First-principles data

[HSE06 hybrid DFT] intermetallic SrAuAl6 (space group P4/mmm, no. 123): mean atomic volume = 20.4 Å3/atom
[DFT (PBEsol)] YScO2 (space group R-3m): mean atomic volume = 16.3 Å3/atom
[r2SCAN meta-GGA] lanthanum yttrium silicide (La3YSi4) (space group Amm2, no. 38): mean atomic volume = 24.9 Å3/atom
[r2SCAN meta-GGA] intermetallic CoMg3Zn5 (space group P-62m, no. 189): mean atomic volume = 15.4 Å3/atom
[HSE06 hybrid DFT] calcium silver sulfide (CaAg2S2) (space group P-3m1, no. 164): mean atomic volume = 20.9 Å3/atom
[PET-OMat-S (machine-learned potential)] ordered Pt2Al1.5In1.5 (space group Cm, no. 8): mean atomic volume = 18.4 Å3/atom
[optB88-vdW] AtCl3 (space group Cmc21, no. 36): mean atomic volume = 31.2 Å3/atom
[SevenNet-l3i5 (machine-learned potential)] manganese germanide (Mn2Ge) (space group Fmmm, no. 69): mean atomic volume = 13.5 Å3/atom
[HSE06 hybrid DFT] Li2Se2SiTe (space group Cmc21, no. 36): mean atomic volume = 25.1 Å3/atom
[DFT (PBEsol)] intermetallic VMo (space group Pm-3m, no. 221): mean atomic volume = 14.0 Å3/atom
[SevenNet-0 (machine-learned potential)] barium strontium ruthenium oxide (BaSr2Ru3O9) (space group R3m, no. 160): mean atomic volume = 13.8 Å3/atom
[SevenNet-l3i5 (machine-learned potential)] silver orthosilicate (space group P42/n, no. 86): mean atomic volume = 15.3 Å3/atom [experiment: volume 14.75 Å³/atom (diffraction)]
[r2SCAN+D3(BJ)] titanium ruthenium arsenide (Ti5Ru6As) (space group Immm, no. 71): mean atomic volume = 14.0 Å3/atom
[DFT (PBEsol)] InNiBi (space group F-43m): mean atomic volume = 21.3 Å3/atom
[DFT (PBEsol)] intermetallic Pt2Ni (space group I4/mmm, no. 139): mean atomic volume = 13.6 Å3/atom
[rVV10] magnesium bismuth fluoride (MgBi2F12) (space group P-1, no. 2): mean atomic volume = 13.9 Å3/atom